Mg2PdO4 (Cmmm), Cu_Pd defect, sublattice concentration 1/4 / HSE06 / lattice parameter along the a axis: 5.970 angstrom / b-axis length: 8.379 angstrom / lattice parameter c: 2.980 angstrom / average distance from the dopant site to its 6 nearest neighbors: 1.928 angstrom / volume change per atom: -1.326 %
cadmium silicon phosphide (I-42d), Sb_Si defect, sublattice concentration 1/8 / r2SCAN / lattice parameter along the a axis: 5.731 angstrom / lattice parameter c: 10.67 angstrom / average distance from the dopant site to its 4 nearest neighbors: 2.572 angstrom / volume change per atom: 3.077 %
TaCo2Al (Fm-3m) / PBEsol / lattice parameter along the a axis: 5.889 angstrom / mass per unit volume: 10.60 g/cm3 / average nearest-neighbor distance: 2.550 angstrom / mean separation ⟨d⟩ between cobalt and its 8 closest neighbors: 2.550 angstrom [measured: a = 5.927 Å (L2_1 (Heusler))]
fergusonite yttrium niobate, In_Y defect, sublattice concentration 1/4 / PBEsol / lattice parameter along the a axis: 6.991 angstrom / b-axis length: 10.89 angstrom / lattice parameter c: 5.040 angstrom / average distance from the dopant site to its 8 nearest neighbors: 2.302 angstrom / volume change per atom: -1.227 %
triiron silicide (P6_3/mmc), In_Si defect, x_In = 16.7% / PBEsol / lattice parameter along the a axis: 5.017 angstrom / lattice parameter c: 4.111 angstrom / average distance from the dopant site to its 12 nearest neighbors: 2.589 angstrom / volume change per atom: 6.005 %
BeZn2SeTe2 (P3m1) / HSE06 / lattice parameter along the a axis: 4.122 angstrom / lattice parameter c: 10.10 angstrom / mass per unit volume: 5.294 g/cm3 / average nearest-neighbor distance: 2.439 angstrom / shortest interatomic distance d_min: 2.218 angstrom
Ag2ZnGeTe4 (I-42m), I_Te defect, sublattice concentration 1/16 / r2SCAN / lattice parameter along the a axis: 6.186 angstrom / lattice parameter c: 12.98 angstrom / average distance from the dopant site to its 4 nearest neighbors: 2.933 angstrom / volume change per atom: 1.356 %
Ta2NbO6 (P4_2/mnm), Fe_Nb defect, sublattice concentration 1/4 / r2SCAN / lattice parameter along the a axis: 4.912 angstrom / lattice parameter c: 8.801 angstrom / average distance from the dopant site to its 6 nearest neighbors: 2.149 angstrom / volume change per atom: -0.138 %
TaFePt2 (P4/mmm), Ni substituting for Fe, 1 in 8 / PBEsol / lattice parameter along the a axis: 3.802 angstrom / lattice parameter c: 3.941 angstrom / average distance from the dopant site to its 12 nearest neighbors: 2.733 angstrom / volume change per atom: -0.015 %
Co3Si (I4/mmm) / PBEsol / lattice parameter along the a axis: 3.525 angstrom / lattice parameter c: 6.610 angstrom
tellurium (Pm-3m) / r2SCAN / lattice parameter along the a axis: 3.187 angstrom / mass per unit volume: 6.543 g/cm3 / average nearest-neighbor distance: 3.187 angstrom / shortest interatomic distance d_min: 3.187 angstrom [measured: Te (hexagonal-rhombohedral, P3121): density = 6.25 g/cm³]
CuGe2As3 (Cc) / r2SCAN / lattice parameter along the a axis: 6.845 angstrom / b-axis length: 11.90 angstrom / lattice parameter c: 6.856 angstrom
Mg5CuZn4 (P4/mmm) / r2SCAN / lattice parameter along the a axis: 3.210 angstrom / lattice parameter c: 16.39 angstrom
Sc2Pt2Ga3Al (Cm) / r2SCAN / lattice parameter along the a axis: 9.761 angstrom / b-axis length: 4.203 angstrom / lattice parameter c: 6.609 angstrom
La2NiO4 (Cmce) / PBEsol / lattice parameter along the a axis: 5.302 angstrom / b-axis length: 12.77 angstrom / lattice parameter c: 5.355 angstrom / mass per unit volume: 7.339 g/cm3 / average nearest-neighbor distance: 2.136 angstrom / mean separation ⟨d⟩ between nickel and its 4 closest neighbors: 1.885 angstrom [measured: a = 5.442, b = 12.49, c = 5.536 Å (diffraction, on the paper's own axes); La2NiO4 (Fmmm): density = 7.02 g/cm³ (powder, 298 K, from literature cell parameters, X-ray density)]
HfZr2PtTe8 (P3m1), Sb_Te defect (site 3 of 8), sublattice concentration 1/32 / r²SCAN+D3(BJ) / lattice parameter along the a axis: 3.985 angstrom / lattice parameter c: 25.54 angstrom / average distance from the dopant site to its 3 nearest neighbors: 2.894 angstrom / volume change per atom: -0.227 %